Simulation summary

Compound	Symmetry	System	Theory	Remark	Result	experiment
tetragonal LiZnPO4	I-4, tetragonal	under uniaxial strain of +0.5% in the [100] direction	optB88-vdW+U	-	E_strained − E_unstrained 0.015 meV/atom; uniaxial stress (+ tensile, − compressive) 0.291 GPa	-
orthorhombic AuAg2	Immm, orthorhombic	-	r²SCAN	-	volume 17.4 A^3/atom	-
VPd2	Immm	-2.4% uniaxial strain along [001]	mBEEF	-	near-Fermi-level density of states (DOS, window half-width ≈ 0.2 eV) 0.798 states/eV per atom; mean magnitude of the group velocity on the Fermi surface 4.188 10⁵ m/s; E_strained − E_unstrained 4.753 meV/atom; uniaxial stress (+ tensile, − compressive) -3.918 GPa	-
SrCaHf2O6	Imm2	-	GGA-PBEsol	-	electron band mass 0.65 m_e	-
monoclinic TaGaSeCl4	C2, monoclinic	-	DD-PBE0	-	calculated VBM–CBM gap 2.96 eV	-
TaAu2	P63/mmc	-	r2SCAN+SOC	-	near-Fermi-level density of states (DOS, window half-width ≈ 0.2 eV) 0.610 states/eV per atom	-
tetragonal La4SnSe2S	I4/mmm, tetragonal	-	LDA	doubtful: it includes the strain energy of another functional's geometry	formation energy -1.75 eV/atom	-
ferroelectric NaNO2	-	under 10 GPa	GGA-PBEsol	-	cell parameter a 3.070 angstrom; lattice constant b 5.320 angstrom; c-axis length 5.181 angstrom; volumetric mass density 2.707 g/cc; avg. NN distance rNN 1.515 angstrom; shortest O–neighbor distance in the first coordination shell 1.261 angstrom	NaNO2 (Imm2): a = 3.518, b = 5.382, c = 5.535 Å (120 K, on the paper's own axes); NaNO2 (Imm2) at ambient pressure: density 2.17 g/cm³ (293 K, from specific gravity)